Calculated properties

According to GW (G₀W₀@PBE), AlSb (F-43m) has a calculated bandgap energy of 1.75 eV. Experimentally, it has a band gap of 1.58 eV (zincblende, 300 K). According to PBE0@PBE, CaF2 (Fm-3m) (biaxially strained by +4.5% in the (001) plane, cell otherwise fixed) has a calculated bandgap energy of 9.59 eV. In experiments on unstrained CaF2 (Fm-3m), the optical gap is 11.11 eV (single crystal, synchrotron normal-incidence reflectance).